| Compound | Symmetry | System | Method | Result | measured |
|---|---|---|---|---|---|
| trigonal Li5NaSb2 | P3m1, #156 | - | PET-OMat-S+D3(BJ) (machine-learned potential) | volume 19.8 Å³/atom | - |
| tetragonal TiHfO4 | P-4m2, #115 | - | DFT-PBEsol | formation energy -3.22 eV/atom | TiHfO4 (orthorhombic alpha-PbO2 type, disordered, Pbcn): formation enthalpy -2034 kJ/mol (powder, 298 K, oxide-melt solution calorimetry with tabulated oxide enthalpies) |
| cubic GaIn3P4 | P-43m, #215 | - | DFT (LDA) | volume 23.5 Å³/atom | - |
| Sn2Si5 | R3m | - | DFT-PBEsol | density 3.793 g/cm³; mean distance to the nearest neighbour 2.429 Å; lattice constant a 4.033 Å; lattice constant c 70.45 Å; mean distance from the Sn site to its 4 nearest neighbours 2.609 Å | - |
| monoclinic PbSi3C2Ge2 | Cm, #8 | +0.5% biaxial strain in the (001) plane | RPBE | density of states within about 0.2 eV of the Fermi level 0.247 states/eV per atom | - |
| MgPbSSe | R3m | -1.6% biaxial strain in the (11-20) plane | DFT-PBE | volume 23.4 Å³/atom | - |
| orthorhombic Mo3WS8 | Pmm2, #25 | +3% biaxial strain in the (010) plane | optB86b-vdW | theoretical smallest direct gap 1.034 eV | - |
| rhombohedral Co3PdGeSi3 | R3, #146 | +2% biaxial strain in the (0001) plane, other dimensions held | PET-MAD-S 1.6 (machine-learned potential) | energy relative to the unstrained cell 9.513 meV/atom; mean in-plane stress, positive in tension 6.078 GPa | - |